Calculated properties

MgScPtAu (F-43m)
functional: r2SCAN
elastic constant C44: 54.84 GPa
ν (Hill average): 0.355
longitudinal acoustic velocity (polycrystalline average): 4.005 km s⁻¹
aggregate shear-wave velocity VS: 1.899 km s⁻¹
elastic-constant Debye temperature TD: 245.0 K

ZnGaAsO (Pca2_1)
functional: AK13
ε∞ (isotropic average): 7.525
n∞ (orientational average): 2.743

Sr2OS (R-3m), lattice parameters set to Ba2OS values
functional: HSEsol
theoretical electronic band gap: 3.32 eV

Ba2SrCaTe4 (P2/m)
functional: PBEsol
aggregate shear-wave velocity VS: 1.987 km s⁻¹
elastic-constant Debye temperature TD: 196.3 K

Zr3N2 (R3m)
functional: PET-MAD-S 1.6 (machine-learned potential)
remark: doubtful: the cell is unstable against strain in DFT
elastic constant C11: 256.4 GPa
elastic constant C12: 49.64 GPa
elastic constant C13: 66.28 GPa
elastic constant C33: 272.0 GPa
elastic constant C44: -29.22 GPa

Mo2O2I7Br (P1)
functional: r²SCAN+rVV10
mean atomic volume: 29.9 A^3/atom

MnRhPtAl (F-43m)
functional: HSE06
remark: doubtful: the cell is unstable against strain in DFT
bulk modulus B: 188 GPa

half-Heusler ScAuSn
functional: AM05
formation energy per atom: -0.80 eV atom⁻¹

Hg2Zn4S5Se (R3m)
functional: HSE06
theoretical smallest valence-to-conduction band gap at the same k-point: 1.541 eV

PbSc2RuO6 (R3)
functional: optB88-vdW
magnetization M: 0.20 μ_B/atom

wolframite NiWO4, (010) in-plane biaxial strain of +0.75%
functional: HSE06
remark: not the ground state
mean atomic volume: 10.8 A^3/atom
experiment: unstrained NiWO4 (P2/c): volume 10.65 Å³/atom (diffraction)

In2Ga2NSb3 (Pmm2)
functional: r2SCAN
formation energy per atom: 0.00 eV atom⁻¹

SnCdZnO3 (P-3m1)
functional: PBEsol
formation energy per atom: -1.03 eV atom⁻¹

BiInSe3 (R3m), P = 3 GPa
functional: LDA
mean atomic volume: 24.2 A^3/atom

CsBiN (C2/m), (010) in-plane biaxial strain of +1%
functional: AM05
density of states N(E) averaged over approximately EF ± 0.2 eV: 0.604 states/eV per atom

CdPb5Se3Te3 (P3m1)
functional: PET-OMAD-S (machine-learned potential)
frequency of the lowest Γ-point optical mode (negative values denote imaginary frequencies): 18.25 cm⁻¹

MgCdZnO3 (P3m1), at 10 GPa
functional: WC
theoretical smallest valence-to-conduction band gap at the same k-point: 0.575 eV

Li2TaBiO6 (R3)
functional: TM
mean atomic volume: 11.0 A^3/atom

La2Zn2GeSn (P-6m2)
functional: PET-OMat-S (machine-learned potential)
remark: without LO-TO splitting
highest phonon wavenumber at q = 0 (without LO–TO splitting): 235 cm⁻¹

CrSiTe3 (R-3), +0.8% [1-100] uniaxial strain
functional: MS1
magnetization M: 0.60 μ_B/atom
experiment: unstrained CrSiTe3 (R-3): saturation moment per atom 0.56 μB (single crystal, 2 K, vibrating sample magnetometry)

Ti4GaGeN2 (P-6m2)
functional: PBEsol+DMFT
largest long-lived d-shell local moment in the paramagnetic state: 0.110 μ_B
largest instantaneous d-shell magnetic moment: 1.561 μ_B
quasiparticle mass renormalization: 1.171

LiZn2AlSe4 (I-42m)
functional: MACE-MPA-0 (machine-learned potential)
mean atomic volume: 23.5 A^3/atom

CdScSbTe (R3m)
functional: MN15-L
theoretical smallest valence-to-conduction band gap at the same k-point: 1.753 eV

HfZrN2O (I4mm), +1% [110] uniaxial strain
functional: DD-r²SCANH
theoretical electronic band gap: 3.28 eV